DFT results

manganese aluminum germanide(100) slab in #62, 9.3-Å-thick slab | DFT (r2SCAN) | surface energy: 1.40 J/m2
SrPd2ZnAl(100) slab in #119, 8.3-Å-thick slab | r2SCAN+D3(BJ)-ATM | work function: 3.73 eV
In5Ga3Te4Se4 in #8, isolated sheet, 2L | r2SCAN+D3(BJ)-ATM (remark: doubtful) | ionization energy: 5.27 eV
Fe5Co3Pt2 in P4/mmm, (101) surface, 10.8 Å film | hybrid DFT (HSE06) | density of states within about 0.2 eV of the Fermi level: 0.239 states/eV per atom | spin polarisation near the Fermi level: -12.08 % | largest spin moment on one atom: 3.567 μB
Ti3AlB4 in #47, indium incorporated on the aluminum sublattice (In_Al), 1 out of 4 | optB88-vdW | density of states within about 0.4 eV of the Fermi level: 0.463 states/eV per atom
L10 FeNi(110) slab in #123, 7.0-Å-thick slab | mBEEF | computed band gap: 0.00 eV
In2PAs in P4/mmm, (110) surface, 13.9 Å film | PBEsol+D3(BJ) | computed band gap: 0.00 eV
NbW2MoS8 in Imm2, Bi substituting for W, 1 in 4 | r2SCAN+D3(BJ) | lattice constant a: 3.320 Å | lattice constant b: 24.14 Å | lattice constant c: 5.755 Å | mean distance from the doped site to its 6 nearest neighbours: 2.632 Å | change in volume per atom: 5.623 %
ZrNb3Al2C2(11-20) slab in #156, 6.3-Å-thick slab | r2SCAN+rVV10 | work function: 3.39 eV
CrIrAl2 in #225 | DFT (r2SCAN) | energy of formation: -0.71 eV/atom
Sn4GeS5Se5, sheet | N12 (remark: doubtful) | ionization energy: 6.20 eV
tantalum(0001) slab in #194, 5.0-Å-thick slab | MS0 (remark: doubtful: it includes the strain energy of another functional's geometry) | surface energy: 3.50 J/m2; vs experimental value: Ta (bcc, Im-3m): mean surface energy = 2.9 J/m² (value for 0 K)
K3ZnF6 in #87 | DFT-LDA | density of states within about 0.4 eV of the Fermi level: 0.788 states/eV per atom
Ag10AlCd in C2/m | DFT (PBEsol) | volume: 16.7 Å³/atom
LaNi4B in #191, carbon incorporated on the boron sublattice (C_B), 1 out of 6 | DFT (r2SCAN) | density of states within about 0.4 eV of the Fermi level: 0.564 states/eV per atom
K2NaYCl6 in R-3 | DD-r2SCANH | computed band gap: 8.80 eV
beta-tungsten trioxide in #60, ruthenium incorporated on the tungsten sublattice (Ru_W), 1 out of 8 | HLE16 | net spin moment of the cell: 2.001 μB | largest spin moment on one atom: 1.140 μB
NaIn2I3(001) slab in #71, 7.2-Å-thick slab | DFT (r2SCAN) | surface energy: 0.14 J/m2
Sr3ScTi2O9 in #164, nitrogen incorporated on the oxygen sublattice (N_O) (next to 2 Ti), 1 out of 18 | DFT (r2SCAN) | density of states within about 0.4 eV of the Fermi level: 0.308 states/eV per atom
Ba2ZrSnO6 in #139 | DFT (r2SCAN) | computed widest gap near the Fermi level: 4.789 eV | computed gap between filled and empty levels: 4.789 eV; vs experimental value: BaZr0.5Sn0.5O3 (alloy, Pm-3m): band gap = 4.2 eV (UV-vis diffuse reflectance at room temperature)
V3Mo2(11-20) slab in #166, 6.3-Å-thick slab | hybrid DFT (HSE06) (remark: doubtful: it includes the strain energy of another functional's geometry) | surface energy: 3.14 J/m2
LaZnSi(11-20) slab in #187, 16.7-Å-thick slab | DFT (PBEsol) | density of states within about 0.2 eV of the Fermi level: 0.885 states/eV per atom
Ti3Ru2(110) slab in #123, 8.6-Å-thick slab | MACE-MPA-0 (machine-learned potential) | surface energy: 2.20 J/m2
SrHgO2 in #166 | MACE-MPA-0+D3(BJ) (machine-learned potential) | volume: 20.6 Å³/atom; vs experimental value: SrHgO2 (P3221): volume = 20.14 Å³/atom (diffraction)